First-principles data

VReS4, free-standing 2D crystal, both in-plane lattice constants changed by -1%; DFT-r2SCAN; CBM depth below vacuum: 4.45 eV
Nb8CN7 [#12]; optB88-vdW (remark: doubtful: it includes the strain energy of another functional's geometry); enthalpy of formation: -1.42 eV atom⁻¹
ordered ReSSe0.5Te0.5, free-standing 2D crystal; DFT-PBEsol; electronic density of states near the Fermi level (within about 0.2 eV): 0.247 states/eV per atom
vacancy-ordered double perovskite rubidium hexabromoplatinate; DFT-PBEsol; Poisson's ratio νH in the Hill approximation: 0.276; longitudinal sound speed in the polycrystalline material: 2.138 km/s; isotropic aggregate VS: 1.189 km/s; Debye temperature ΘD from the average sound velocity: 125.4 K
ordered Mg0.5Zn0.5O [#123], -1.5% uniaxial strain parallel to [100]; rigid-ion Morse (force field); volume: 9.2 Å3/atom
cubic double perovskite lead scandium niobate; DFT-PBE; conduction-band effective mass: 0.27 m0
Hf3NbSe8 [#12]; DFT-PBE (remark: doubtful); electronic density of states near the Fermi level (within about 0.4 eV): 0.318 states/eV per atom
Mn3Al2Ge4O14 [#150]; PBE+U; enthalpy of formation: -2.30 eV atom⁻¹
NiBr2, sheet; DFT-PBEsol; ionisation energy: 5.75 eV
layered lithium cobalt oxide [#166], +1.5% uniaxial strain parallel to [0001]; GW (G0W0@PBEsol); calculated bandgap energy: 1.83 eV
ordered WSe1.75S0.25 [#8], -3% (001) biaxial strain, out-of-plane dimension fixed; PBE+D3(BJ); reciprocal of the direction-averaged inverse hole effective mass: 0.748 m0; energy relative to the unstrained structure: 19.42 meV per atom; mean biaxial stress (tension positive): -5.736 GPa
zinc silicate-II, -0.75% (001) biaxial strain; PET-OMat-S (machine-learned potential); energy relative to the unstrained structure: 0.541 meV per atom; mean biaxial stress (tension positive): -0.950 GPa
NaYBi6 [#123], P = 4.5 GPa; DFT-PBEsol; electronic density of states near the Fermi level (within about 0.2 eV): 0.451 states/eV per atom
Ir3CoAl6 [#156]; AM05; enthalpy of formation: -0.64 eV atom⁻¹
SrAl2PbO6 [#123], P = 3 GPa; DFT-r2SCAN; volume: 10.5 Å3/atom
LaFe4P12 [Im-3], -1% biaxial strain in the (001) plane; DFT-PBEsol (remark: doubtful); electronic density of states near the Fermi level (within about 0.4 eV): 0.283 states/eV per atom
Mn3Ta4O12F2 [R-3m]; DFT-r2SCAN; maximum spin magnetic moment on a single atom: 4.640 Bohr magnetons
MnFeNi6 [#225]; MEAM (force field); bulk modulus B: 178 GPa
Ag2CuSn [#11]; DFT-PBEsol (remark: doubtful: the k-mesh, or the interpolation on it, may be too coarse); electronic density of states near the Fermi level (within about 0.2 eV): 0.263 states/eV per atom
MnRuAs [#189], -1.5% (0001) biaxial strain; DFT-PBEsol; volume: 14.1 Å3/atom [experiment: unstrained MnRuAs (P-62m): volume = 14.76 Å³/atom (diffraction)]
GeCrTe3 [#148]; LDA+U; maximum spin magnetic moment on a single atom: 3.503 Bohr magnetons [experiment: ordered moment = 3 μB (layered van der Waals crystal, ferromagnetic, single crystal, for Cr, 10 K, magnetization)]
InGaAl2O6 [Cm]; DFT-PBE; lattice parameter a: 12.49 angstrom; lattice parameter b: 3.095 angstrom; c lattice constant: 5.947 angstrom; mass density: 4.963 g cm⁻³; average distance from each atom to its closest neighbor: 1.866 angstrom; angle β between the conventional lattice vectors a and c: 103.2 deg
FeB-type YNi [#62], +1.6% (001) biaxial strain, out-of-plane dimension fixed; DFT-PBE; electronic density of states near the Fermi level (within about 0.2 eV): 0.763 states/eV per atom
Al6As5Sb [P1], on the lattice of Ga6As5Sb; HSEsol; calculated Eg^dir: 1.832 eV
Br2Cl3F3 [#8], +1.5% (001) biaxial strain; PBE+D3(BJ); volume: 23.8 Å3/atom
Sr2ZrNbO6 [#123]; DFT-PBE; lattice parameter a: 4.117 angstrom; c lattice constant: 8.241 angstrom; mass density: 5.414 g cm⁻³; average distance from each atom to its closest neighbor: 2.213 angstrom
In5AlP4As2 [Cm]; PBE+D3(BJ); calculated Eg^dir: 0.667 eV
WTiV2Si4 [#25], -0.75% (100) biaxial strain; DFT-PBEsol; volume: 13.6 Å3/atom
SbNb2AsO10 [#6], +1.2% (001) biaxial strain; BLYP; electronic density of states near the Fermi level (within about 0.4 eV): 0.099 states/eV per atom
Li2VBiO6 [R3], on the lattice of Li2NbBiO6; DFT-PBEsol (remark: doubtful); reciprocal of the direction-averaged inverse hole effective mass: 2.413 m0
ZrWNi [#74], alternating spin-up and spin-down (010) planes; DFT-r2SCAN; electronic density of states near the Fermi level (within about 0.4 eV): 1.142 states/eV per atom; maximum spin magnetic moment on a single atom: 0.000 Bohr magnetons; E − E(FM start): 33.40 meV per Ni atom
ordered Ga0.5Al0.5N [#156], +1% (0001) biaxial strain, out-of-plane dimension fixed; DFT-r2SCAN; conduction-band effective mass: 0.23 m0